Formula	Space group	Case	expt.	Method	Remark	Result
X1-lanthanum oxyorthosilicate	-	Lu at the La position (8-fold site), substitution level 1/8	La2SiO5 (P21/c): optical gap = 4.94 eV (undoped, indirect-allowed Tauc plot, diffuse reflectance)	DFT-r2SCAN	-	computed widest gap in the density of states around EF 5.069 eV; computed E_LUMO − E_HOMO 5.069 eV
RbAgI₂	I4̄m2	(100) slab, d_slab = 4.5 Å	-	DFT-r2SCAN	-	surface energy σ 0.16 J/m2
K₂SrZn₂Se₂S₂	Cm	-	-	DFT-PBEsol	-	electron effective mass 0.25 mₑ
Pd₂AgCuIn	R3m	(112̄0) slab, d_slab = 7.2 Å	-	DFT-r2SCAN	doubtful	density of states N(E) averaged over approximately EF ± 0.2 eV 0.454 states/eV per atom
Mn₂Pd₃Au₆	C2/m	-	-	OFR2	-	net magnetization 0.78 μ_B/atom
CsTcCl₆	R3̄m	K at the Cs position, substitution level 1/4	-	r²SCAN+D3(BJ)	doubtful: the average over energy may be far from the value at the Fermi level itself, and can even change the other way	density of states N(E) averaged over approximately EF ± 0.4 eV 0.869 states/eV per atom
CsLiCdO₂	P1̄	(010) slab, d_slab = 16.9 Å	-	DFT-r2SCAN	-	surface energy σ 0.57 J/m2
Cr₂₃C₆	Fm3̄m	Cl at the C position, substitution level 1/6	-	DFT-HSE06	-	ΔE_sub 3.96 eV
Na₂MgSnSe₄	I4̄	(100) slab, d_slab = 17.2 Å	-	HISS	-	valence band maximum below the vacuum level 6.86 eV
Co	Fm-3m	-	Co (cubic close-packed (fcc), nanocrystalline, Fm-3m): ordered moment = 1.8 μB (film, 21.6 nm, for Co, 300 K, SQUID magnetometry)	AM05	-	density of states N(E) averaged over approximately EF ± 0.4 eV 1.149 states/eV per atom; spin polarization around the Fermi energy -62.00 %; largest single-site spin moment (m_max) 1.610 μ_B
ScTi₂N₃	Immm	(010) slab, d_slab = 6.4 Å	-	DFT-r2SCAN	-	density of states N(E) averaged over approximately EF ± 0.2 eV 0.375 states/eV per atom
1T-titanium ditelluride	P3̄m1	In at the Ti position, substitution level 1/9	-	HISS	-	density of states N(E) averaged over approximately EF ± 0.4 eV 0.172 states/eV per atom